{"compound": "BiTl", "space_group": "Pm-3m", "system": "at 1 gigapascals", "method": "PET-OMAD-S (machine-learned potential)", "volume [Å³/atom]": 28.8}
{"compound": "Tl3SbS3", "space_group": "R3m", "system": "+1.5% uniaxial strain along [11-20]", "method": "SevenNet-0 (machine-learned potential)", "volume [Å³/atom]": 30.3}
{"compound": "NbTa₂AsO₁₀", "space_group": "Amm2", "method": "DFT-PBE", "volume [Å³/atom]": 16.4}
{"compound": "Zn₃MnDy", "space_group": "Cmcm", "method": "DFT-PBE", "volume [Å³/atom]": 18.4}
{"compound": "In3Ga", "space_group": "Cmmm", "system": "at 4 GPa", "method": "PET-OMat-S (machine-learned potential)", "volume [Å³/atom]": 23.3}
{"compound": "hcp Ag", "space_group": "P63/mmc", "method": "PBEsol+D3(BJ)", "volume [Å³/atom]": 16.0, "lab value": "volume = 17.81 Å³/atom (diffraction)"}
{"compound": "Ni₃PtSi₄", "space_group": "Cmc2₁", "system": "uniaxially strained by +0.8% along [010]", "method": "PET-OMAD-S (machine-learned potential)", "volume [Å³/atom]": 12.7}
{"compound": "Sn7C", "space_group": "P-43m", "method": "GFN1-xTB (tight binding)", "volume [Å³/atom]": 28.1}